| formula | space group | system | functional | remark | result | observed |
|---|---|---|---|---|---|---|
| TiNi2Al3 | P-3m1 | (10-10) surface, 7.2 Å film | DFT (PBE) | - | mean distance to the nearest neighbour 2.457 Å; distance between the film's outermost nuclei 5.257 Å; shortest distance between two atoms 2.346 Å | - |
| ordered Al0.4In0.4Ga0.2As0.4Sb0.6 | Pm, monoclinic | - | r2SCAN meta-GGA | - | volume 28.8 Å³/atom | - |
| ordered NaMgSb0.5As0.5 | Pmma, orthorhombic | (110) surface plane, 4.5 Å thick | DFT-LDA | - | electron affinity 2.96 eV | - |
| monoclinic HfO2 | - | (001) surface plane, 13.1 Å thick | HSE06@PBE | - | ionization energy 8.31 eV | - |
| SnSeS | Imma, orthorhombic | (110) surface plane, 8.1 Å thick | PET-MAD-S 1.6 (machine-learned potential) | - | surface energy 0.35 J/m2 | - |
| Au2InSnSb2 | R3m, rhombohedral | (11-20) surface plane, 9.7 Å thick | DFT (PBE) | - | mean distance to the nearest neighbour 2.814 Å; distance between the film's outermost nuclei 7.773 Å; shortest distance between two atoms 2.752 Å | - |
| HfTa2Ge6 | C222, orthorhombic | (001) surface plane, 6.8 Å thick | r2SCAN meta-GGA | - | work function 4.47 eV | - |
| Pt2CuAl6 | P-3m1, trigonal | point defect Cu_i^0, relative to the pure elements, supercell of 36 atoms | r2SCAN meta-GGA | - | defect formation energy -0.32 eV | - |
| ordered W0.5Mo0.5O3 | P21/m, monoclinic | point defect N_O (site 6 of 6), dopant: N, 8.33% | r2SCAN meta-GGA | - | calculated gap between filled and empty levels 0.176 eV | - |
| Ti2N2O | Cc, monoclinic | - | DFT (PBE) | - | energy of formation -1.83 eV/atom | - |
| Sn2PtS4Se2 | P3m1 | Te substituting for Se (next to 3 Pt), 1 in 8 | DFT (PBE) | - | calculated gap between filled and empty levels 0.000 eV | - |
| orthorhombic GeS | Pnma | - | rev-vdW-DF2 | - | volume 20.9 Å³/atom | volume 20.48 Å³/atom (diffraction) |
| SnSi2Ge3 | Cm, monoclinic | point defect Sb_Ge (site 6 of 6), 1-in-18 replacement | DFT (PBEsol) | - | substitution energy 0.79 eV | - |
| In6P3Sb2As | Cm, monoclinic | - | SevenNet-0 (machine-learned potential) | - | elastic Debye temperature 181.9 K | - |
| zinc-blende BeS | - | - | DFT (PBE) | - | highest zone-centre vibration of the computed cell 650.7 cm⁻¹ | - |
| LaFe2Ge2 | I4/mmm, tetragonal | (100) surface plane, 10.2 Å thick | optB88-vdW | doubtful | work function 4.22 eV | - |